{"formula": "Sr2BeSi2O7", "sg": "P-421m", "xc": "Boltzmann equation in r2SCAN", "fractional contribution of intermode tunnelling to κ_ph at T = 300 K from the phonon Boltzmann equation in r2SCAN [%]": 9.64, "κ_L anisotropy (max/min) at 300 K from the r²SCAN phonon BTE": 1.17, "smallest principal value of the lattice thermal conductivity tensor at 300 K from the Boltzmann transport equation with r²SCAN [W m-1 K-1]": 4.30, "average frequency-normalised phonon broadening at 300 K at the r2SCAN level [%]": 1.6, "average κ_L at 300 K (BTE, r2SCAN) [W m-1 K-1]": 4.79}
{"formula": "strontium copper phosphide (Sr₂Cu₆P₅)", "sg": "I4/mmm, tetragonal", "expt.": "volume 16.06 Å³/atom (293 K, diffraction)", "xc": "DFT-r2SCAN", "average volume per atom [Å³/atom]": 15.8}
{"formula": "samarium zinc germanide (SmZnGe)", "sg": "P6₃/mmc, hexagonal", "xc": "DFT-r2SCAN", "average volume per atom [Å³/atom]": 21.1}
{"formula": "Mn3V2O8", "sg": "Cmce", "case": "gap: own, wavelength: 496, thickness: 200", "xc": "r2SCAN+U with independent particles and r2SCAN+U's gap", "polarization anisotropy of the absorption onset [eV]": 0.14, "α(496 nm) [per μm]": 13.88, "photovoltaic efficiency limit for an absorber thickness of 200 nm [%]": 17.8, "high-frequency dielectric constant ε_∞ in the independent-particle approximation": 5.69}